Formula & Space group & System & Functional & Remark & Result & measured \\
\hline
Zr2TiN3 & P2/m & - & PET-OMAD-S (machine-learned potential) & without LO-TO splitting & highest zone-center phonon 604 cm-1 & - \\
AuO$_2$ (gold dioxide) & P4$_2$/mnm, No. 136 & - & rVV10 & - & lowest optical phonon at the zone centre (negative if imaginary) -78.86 cm⁻¹ & - \\
AgTaO3 & Pm-3m & +3% biaxial strain in the (001) plane & DFT (LDA) & - & calculated band gap 1.46 eV & - \\
bismoclite (bismuth(III) oxychloride) & - & - & RPBE+D3 & - & volume 19.6 Å³/atom & volume = 18.49 Å³/atom (293 K, diffraction) \\
Bi$_2$Sb$_2$SeTe$_5$ & Cm, No. 8 & - & PET-MAD-S 1.6+D3(BJ) (machine-learned potential) & - & formation energy -0.24 eV/atom & - \\
TiSnSe$_4$ & - & isolated sheet, in the HfSnSe$_4$ lattice & DFT-r2SCAN & doubtful & density of states within about 0.2 eV of the Fermi level 0.196 states/eV per atom & - \\
Fe2TeSe & R-3m & - & DFT (LDA) & doubtful & density of states within about 0.2 eV of the Fermi level 1.215 states/eV per atom; mean Fermi velocity 2.246 10⁵ m/s & - \\
Sr$_2$HfZrO$_6$ & P4/mmm, No. 123 & - & DFT-PBEsol & - & bulk modulus 170 GPa & - \\
Ba$_2$CaSn$_3$O$_9$ & Amm2, No. 38 & - & LAK & - & calculated band gap 1.80 eV & - \\
Pb$_3$CGe$_2$ & P3m1, No. 156 & - & DFT (LDA) & - & density of states within about 0.2 eV of the Fermi level 0.230 states/eV per atom & - \\
RuO2 & P42/mnm & - & RPBE & - & lowest optical phonon at the zone centre (negative if imaginary) 181.3 cm⁻¹ & - \\
GaS & - & sheet & DFT-PBE & without LO-TO splitting & highest zone-center phonon 348 cm-1 & - \\
MoReSn2S8 & P3m1 & +1.5% biaxial strain in the (0001) plane & PBE+D3(BJ) & - & strain normal to the (0001) plane -0.561 % & - \\
Au4N3H3 & C2 & on the lattice of Au4N3F3 & PBE+D4 & - & density of states within about 0.2 eV of the Fermi level 0.480 states/eV per atom & - \\
rock-salt indium mononitride & Fm-3m, No. 225 & - & DFT-PBEsol & - & bulk modulus 179 GPa & bulk modulus = 170 GPa \\
IrAsI & - & isolated sheet & WC & - & density of states within about 0.2 eV of the Fermi level 0.821 states/eV per atom & - \\